Calculated properties

Compound	Symmetry	Functional	Remark	Volume [Å³/atom]	experimental value
YSc2Hf3CN5	Cm	r²SCAN	-	12.1	-
MgRuO3	P6322	HSE06	-	10.8	-
SrPbCuO3	C2/c	r²SCAN	-	14.7	-
SiO2	I41/amd	r²SCAN	-	8.5	SiO2 (P3221): volume 12.56 Å³/atom (298 K, diffraction)
In4N2PSb	Cm	PET-OMAD-S (machine-learned potential)	-	21.7	-
zirconium titanate (ZrTiO4)	I41md	rigid-ion Morse (force field)	-	11.7	-
NbPd3	P63/mmc	r²SCAN	-	15.3	NbPd3 (I4/mmm): volume 14.90 Å³/atom (diffraction)
NiCu	P63/mmc	PET-OMat-S (machine-learned potential)	-	11.2	-
Sc2RhZn	Fm-3m	r²SCAN+rVV10	-	17.3	-
Rh6Zn5B	Immm	PBEsol	-	12.6	-
CaH2F4	Fddd	PET-MAD-S 1.6 (machine-learned potential)	-	10.5	-
Sc4CSe3	I4/mmm	BEEF-vdW	-	19.2	-
InGaP2	Cm	PET-OMat-S+D3(BJ) (machine-learned potential)	-	22.7	-
Pt2AuZn7	P3m1	PBEsol	-	16.0	-
manganese dioxide (MnO2)	I4/m	PBEsol	not the ground state	11.1	volume 11.43 Å³/atom (diffraction)
CuGa2PSeS	C2221	r²SCAN+D3(BJ)-ATM	-	20.0	-
Ca2YZn3	P4/mmm	PBEsol	-	22.9	-
Sn2GeTe3Se	Cm	PBEsol	-	29.2	-
In2Au2Sn	P-3m1	MACE-MPA-0 (machine-learned potential)	-	24.7	-
K2CdGeSe4	I-42m	PBEsol	-	26.7	-
ThSe	Pm-3m	PET-MAD-S 1.6 (machine-learned potential)	-	24.3	ThSe (Fm-3m): volume 25.35 Å³/atom (diffraction)
BaLaAsSe	R3m	PBEsol	-	31.7	-
MgZnCd3STe4	Cc	PBEsol	doubtful: it relaxed to a cell whose proportions differ from the given one's by over 8%	30.5	-
cobalt chromate (CoCrO4)	Cmcm	HSE06	-	12.1	volume 11.92 Å³/atom (diffraction)